| Compound | Space group | System | experiment | Theory | Result |
|---|---|---|---|---|---|
| PdGeAs2 | R-3 | - | - | r2SCAN+rVV10 | cell volume per atom 19 Å³ per atom |
| Ta3C2 | R-3m | (01-15)-oriented surface | - | r²SCAN | vacuum work function 4.0 eV |
| MgCdSe2 | Pna21 | - | - | r2SCAN+rVV10 | theoretical band gap 2.2 eV |
| Ta2Mn3Al | R-3m | - | - | r2SCAN with spin-orbit coupling, self-consistent | magnetic anisotropy constant K (r²SCAN, self-consistent) 5.17 MJ/m³; self-consistent r2SCAN magnetic anisotropy energy per magnetic atom 0.928 meV |
| CuNi4Se5 | Pmma | - | - | r2SCAN+rVV10 | formation energy per atom -0.3 eV per atom |
| TiWS4 | P1 | - | - | r2SCAN+rVV10 | magnetic moment 0.0 μB per atom |
| CrNiC | Pnma | no spin | - | r²SCAN | density 7.40 g/cm3; cohesive energy of the solid 5.11 eV per atom; DOS(EF) 0.796 per eV per atom |
| tetragonal Ba2YTaO6 | - | - | Ba2YTaO6 (Fm-3m): band gap 4.6 eV (powder, diffuse reflectance) | an optimally tuned hybrid with spin-orbit coupling | theoretical band gap 5.7 eV |
| Ag2ScRuO5 | P2/c | - | - | r²SCAN | density 5.70 g/cm3; ΔE vs. competing phases 43 meV per atom; cohesive energy of the solid 4.88 eV per atom |
| Mn13Pd7Zn | C2 | - | - | r²SCAN | density 8.19 g/cm3; ΔE vs. competing phases 22 meV per atom; cohesive energy of the solid 3.80 eV per atom; DOS(EF) 0.49 per eV per atom |
| GaRhO2(SeO3) | Pna21 | no spin | - | r2SCAN+U+rVV10 | cell volume per atom 11 Å³ per atom |
| Ti5Nb2Mn9Zn2 | C2 | - | - | r²SCAN | formation energy per atom -0.1 eV per atom |
| ScZrNi2 | Fm-3m | - | - | GGA-PBEsol | magnetic moment 0.0 μB per atom |
| GaMo3N5 | P-6m2 | - | - | r²SCAN | magnetic moment 0.0 μB per atom |
| Ba3YInSb4 | P212121 | - | - | HSE | magnetic moment 0.0 μB per atom |
| Gd2Mg2O5 | P-1 | - | - | r²SCAN | maximum local magnetic moment 6.84 μ_B; Js 0.00 T; energy change from FM to the most stable non-FM ordering -5 meV per magnetic atom |